DFT results

Q: What does rev-vdW-DF2 give for Cu₃Ni₂ in R3̄m?
A: The magnetic moment is 0.1 Bohr magnetons per atom.

Task: estimate the optB88-vdW+U+SOC result for MnTe in Cmc2₁ (+2.4% biaxial strain in the (100) plane).
Answer: magnetic moment 0.0 Bohr magnetons per atom

Q: What does HSE06 give for AlCsCuF₆ in C2?
A: The magnetic moment is 0.1 Bohr magnetons per atom.

Q: What does HSE06 give for AgCo₃Ru₂ in P4/mmm (remark: doubtful: it relaxed to a cell whose proportions differ from the given one's by over 8%)?
A: The magnetic moment is 1.6 Bohr magnetons per atom.

Task: estimate the PBEsol result for SrNi2F6 in P-31m.
Answer: magnetic moment 0.4 Bohr magnetons per atom

Q: What does rVV10 give for S₂Te₂VW in P6̄m2?
A: The magnetic moment is 0.1 Bohr magnetons per atom.

Task: estimate the r2SCAN result for CoFeNi₅Pt in P4/mmm.
Answer: magnetic moment 1.1 Bohr magnetons per atom

Q: What does r2SCAN give for Al₄Mg₄Mn₃Ru in Immm?
A: The magnetic moment is 0.8 Bohr magnetons per atom.

Q: What does HSE12s give for AuCoP in F-43m?
A: The magnetic moment is 0.7 Bohr magnetons per atom.

Task: estimate the HSE06 result for AsF₆NiRb in P3 (on the lattice of RbNiSbF6).
Answer: magnetic moment 0.2 Bohr magnetons per atom

Task: estimate the LDA (VWN) result for Al₂MoPt₃ in P4/mmm (on the lattice of MoRu3Al2).
Answer: magnetic moment 0.0 Bohr magnetons per atom

Q: What does LDA+SOC give for Te₄Ti₃ in R3̄m?
A: The magnetic moment is 0.3 Bohr magnetons per atom.

Q: What does r2SCAN give for GaNi₂Pd in P4/mmm (+0.8% biaxial strain in the (110) plane)?
A: The magnetic moment is 0.2 Bohr magnetons per atom.

Q: What does vdW-DF2 give for Au₅V in P2/m (+1.5% biaxial strain in the (001) plane)?
A: The magnetic moment is 0.0 Bohr magnetons per atom.

Q: What does r2SCAN+D3(BJ)-ATM give for Cu₂YZr in Fm3̄m (remark: doubtful)?
A: The magnetic moment is 0.2 Bohr magnetons per atom.

Q: What does WC give for AlCoMn₂ in F4̄3m (+3% biaxial strain in the (110) plane)?
A: The magnetic moment is 1.9 Bohr magnetons per atom.
In the lab, unstrained AlCoMn2 (F-43m) shows a saturation moment per atom of 0.5 μB (polycrystal, 5 K, SQUID magnetometry).